{"compound": "LiO₄PZn", "space_group": "I4̄", "method": "DFT-r2SCAN", "calculated minimum direct energy gap [eV]": 5.843}
{"compound": "AsBa₂SbZn (100) surface", "space_group": "P2₁/m", "system": "14.9 Å film", "method": "DFT-HSE06", "calculated minimum direct energy gap [eV]": 1.024}
{"compound": "Br₃CsCu (100) surface", "space_group": "I4/mmm", "system": "14.6 Å film", "method": "DFT-HSE06", "calculated minimum direct energy gap [eV]": 0.674}
{"compound": "K2CdCl4", "space_group": "C2/m", "system": "(100) surface, 17.2 Å film", "method": "HISS", "calculated minimum direct energy gap [eV]": 5.948}
{"compound": "BiClO₂Sr (010) surface", "space_group": "P2₁/m", "system": "4.2 Å film", "method": "HSEsol", "calculated minimum direct energy gap [eV]": 4.203, "expt.": "bulk BiClO2Sr (Cmcm): band gap 3.5 eV (powder)"}
{"compound": "monoclinic NaS₂Sb (001) surface", "system": "8.5 Å film", "method": "DFT-PBEsol", "calculated minimum direct energy gap [eV]": 0.317, "expt.": "NaS2Sb (alloy, Fm-3m): smallest direct gap 2.0 eV (film, optical absorption)"}
{"compound": "BiNbO₄ (001) surface", "space_group": "I4₁/a", "system": "8.4 Å film", "method": "DFT-HSE06", "calculated minimum direct energy gap [eV]": 4.326, "expt.": "BiNbO4 (P-1): optical gap 3.36 eV (at an unstated temperature, by diffuse reflectance, on a polycrystal)"}
{"compound": "SrTcO3", "space_group": "C2/m", "system": "(110) surface, 10.4 Å film", "method": "DFT-HSE06", "calculated minimum direct energy gap [eV]": 1.944}
{"compound": "ClH₂La", "space_group": "R3̄m", "system": "ultrathin sheet, 2 layers", "method": "PBEsol+D3", "calculated minimum direct energy gap [eV]": 2.547}
{"compound": "Ce₂N₂Se (101̄1) surface", "space_group": "P3̄m1", "system": "12.1 Å film", "method": "r2SCAN+D3(BJ)-ATM", "calculated minimum direct energy gap [eV]": 1.103}
{"compound": "AsCa₂CdSb (100) surface", "space_group": "Cmc2₁", "system": "4.4 Å film", "method": "HSEsol", "calculated minimum direct energy gap [eV]": 0.845}
{"compound": "Al₂NP", "space_group": "Pmc2₁", "method": "r2SCAN+D3(BJ)-ATM", "calculated minimum direct energy gap [eV]": 1.158}